VTi2Pt2S10 (P-3m1) (on the lattice of VSn2Pt2S10) was studied in r2SCAN+D3(BJ), where its ⟨dNN⟩ equals 2.424 Å and its avg. NN distance at the Ti site (6 neighbors) equals 2.455 Å.
Within MACE-MPA-0 (machine-learned potential), Y6NbS12 (R-3) is found to have a bulk elastic modulus of 58 GPa.
Within rVV10, C6H8N2O2 (P2_1/c, No. 14) (ε_biax = +2% in the (010) plane, all other strains zero) is found to have an E_strained − E_unstrained of 0.779 meV atom⁻¹ and an avg. in-plane stress (+ = tension) of 0.704 GPa.
Within OFR2, Zr3Ti3C2N4 (Pmm2, No. 25) (uniaxially strained by -2.4% along [010]) is found to have a calculated VBM–CBM gap of 0.0 eV.
Measurements on EuPtGe3 (I4mm) find a = 4.463, c = 10.062 Å (293 K, Guinier powder XRD). EuPtGe3 (I4mm) was studied in DFT-PBEsol, where its volumetric mass density equals 9.568 g/cm3, its ⟨dNN⟩ equals 2.609 Å, its lattice parameter along the a axis equals 4.439 Å, its lattice constant c equals 9.953 Å and its avg. NN distance at the Pt site (5 neighbors) equals 2.464 Å.
Within r2SCAN+D3(BJ), NbSn2PtSe8 (P2/m, No. 10) is found to have an avg. NN distance at the Se site (3 neighbors) of 2.643 Å.
HfFe2 (Fd-3m) (spins tetrahedral) was studied in DFT-PBEsol, where its N(E) within ~0.2 eV of EF equals 1.210 states/eV per atom, its maximum atom-resolved spin moment equals 1.006 μB and its energy relative to the FM-initialized state equals 104.2 meV per Fe atom.
Sc3RuCoAl3Ga (P-6, No. 174) was studied in DFT-r2SCAN, where its N(E) within ~0.4 eV of EF equals 0.523 states/eV per atom.